Crystal, Symmetry, System, Theory, Remark, Result, experimental value
monoclinic Co2 Cu1 O4 Pd1, No. 10, -, DFT (r2SCAN), -, N(E) within ~0.2 eV of EF 0.254 states/eV per atom, -
monoclinic C₄H₂N₁₀O₇, No. 7, -, HSE06+D3(BJ), -, theoretical band-gap energy 3.2 eV, -
V3HfCN3, P4/mmm, -, PBEsol+SOC, -, N(E) within ~0.2 eV of EF 0.771 states/eV per atom; largest single-site spin moment (m_max) 0.001 μB, -
tetragonal Cu3 Sb1 Se4, No. 121, "(110)-plane biaxial strain: -2.25%, cell clamped out of plane", hybrid DFT (HSE06), -, theoretical band-gap energy 0.0 eV, "unstrained Cu3 Sb1 Se4 (stannite type, I-42m): band gap 0.3 eV (298 K)"
trigonal As1 O6 Pb1 Sb1, No. 149, fixed BaSbAsO₆ cell, DFT-PBEsol, -, Debye temperature derived from elastic moduli 339.3 K, -
rhombohedral In1 S1 Te1 Y1, No. 166, -, r2SCAN+rVV10, -, ρ_calc 5.130 g/cc; avg. NN distance rNN 2.914 Å; unit-cell parameter a 4.431 Å; c-axis length 41.50 Å; average nearest-neighbor distance at the 4-coordinate In site 3.246 Å, -
rhombohedral Cd1 Pb4 S2 Se3, No. 160, -, PET-OMat-S (machine-learned potential), -, atomic volume 27 Å^3/atom, -
tetragonal O7 Pb1 Pr2 Sc2, No. 139, -, GAM, -, theoretical band-gap energy 0.0 eV, -
orthorhombic Hf1 S2 Sn1 Te2, No. 74, -, rev-vdW-DF2, -, minimum optical phonon frequency ω_min at the Γ point (imaginary modes negative) 33.59 1/cm, -
rhombohedral ordered Al₀.₅In₀.₅S, No. 160, -, PET-OMAD-S (machine-learned potential), -, minimum optical phonon frequency ω_min at the Γ point (imaginary modes negative) 40.82 1/cm, -
rhombohedral carbon dioxide, No. 167, under 2 GPa pressure, HSE06+D3, without LO-TO splitting, ω_max(Γ) 2483 1/cm, "CO2 (alpha-CO2 (cubic), Pa-3): highest zone-centre phonon 2344 cm⁻¹ (film, 65 K, infrared transmission spectroscopy)"
tetragonal Au1 Bi1 O1 Se1, No. 129, -, SevenNet-l3i5 (machine-learned potential), -, atomic volume 19 Å^3/atom, -
SrAl2O4, P21, -0.5% biaxial strain in the (010) plane, rigid-ion Morse (force field), -, atomic volume 13 Å^3/atom, unstrained SrAl2O4 (P21): volume 13.71 Å³/atom (diffraction)
triclinic C₉H₈BrNO₂, No. 2, under 4 GPa pressure, r2SCAN+D4, -, theoretical minimum vertical band gap 1.709 eV, -
monoclinic As3 Ga2 K2, No. 14, uniaxial strain ε = +1.5% along [100], DD-PBE0, -, theoretical band-gap energy 1.6 eV, -
rhombohedral Fe17 La2, No. 166, +2% biaxial strain parallel to (0001), DFT (r2SCAN), -, N(E) within ~0.4 eV of EF 0.700 states/eV per atom; spin polarisation near the Fermi level -57.25 %; largest single-site spin moment (m_max) 2.740 μB, -